First-principles data

DFT-PBE predicts that Al2CoNi2Ti (P3m1) (+3% biaxial strain in the (0001) plane, other dimensions held) has a mean distance to the nearest neighbour of 2.522 Å, a shortest distance from Al to its first shell of neighbours of 2.526 Å and a longest distance from Al to its first shell of neighbours of 3.005 Å.

PET-MAD-S 1.6 (machine-learned potential) gives C2GeSi (P3m1) a formation energy of 0.03 eV/atom.

HSE06@PBE gives a nanosheet of SSeSn (+3% biaxial strain in its plane) a calculated band gap of 1.78 eV.

DFT-PBE predicts that tetragonal potassium hexachlorostannate (+3% uniaxial strain along [001], other dimensions held) (remark: doubtful) has a hole mass (harmonic mean over directions) of 2.068 m_e.

HSE06@PBE gives F5InOSb (C2/m) (+6.75% shear strain between [001] and [010]) a calculated band gap of 1.39 eV.

DFT-PBE predicts that CaIrO3 (Cmcm) (-0.5% biaxial strain in the (001) plane) has a longest distance from Ca to its first shell of neighbours of 2.535 Å and a strain normal to the (001) plane of 0.289 %.

optB88-vdW predicts that Ga2N7Sc5 (C2/m) (on the lattice of Sc5In2N7) has a calculated smallest direct gap of 1.050 eV.

rev-vdW-DF2 predicts that nickel gallium sulfide (C2/m) (+1.5% uniaxial strain along [010]) has a volume of 19.6 Å³/atom.

DFT-PBEsol predicts that Nd2CuO4 (I4/mmm) (-0.75% biaxial strain in the (001) plane) has a volume of 12.6 Å³/atom. In experiments on unstrained Nd2CuO4 (I4/mmm), the volume is 13.57 Å³/atom (293 K, diffraction).

DFT-PBEsol gives CuInO (Cmme) (at 2.5 GPa) (remark: doubtful) a density of states within about 0.2 eV of the Fermi level of 0.114 states/eV per atom.

HSE06@PBE predicts that sphalerite-type cadmium telluride (+1.5% shear strain between [110] and [001]) has a calculated band gap of 1.42 eV. As measured, unstrained CdTe (F-43m) has a band gap of 1.5 eV (single crystal, 300 K, photoacoustic absorption edge).

HSEsol gives a nanosheet of chromium(III) chloride a calculated band gap of 3.92 eV.

DFT-PBEsol gives spinel MgO4Rh2 (Fd-3m) a volume of 11.1 Å³/atom. Experimentally, it has a volume of 11.08 Å³/atom (diffraction).

PBE+U gives CrMg2O8W (Amm2) a calculated band gap of 2.76 eV.

DFT-PBE predicts that CuLi2NaSe4Ti (P-42m) (-2% biaxial strain in the (001) plane) (remark: doubtful) has an electron effective mass of 1.24 m_e.

DFT-PBE predicts that triniobium tin (Pm-3m) (remark: doubtful) has a mean Fermi velocity of 2.970 10⁵ m/s.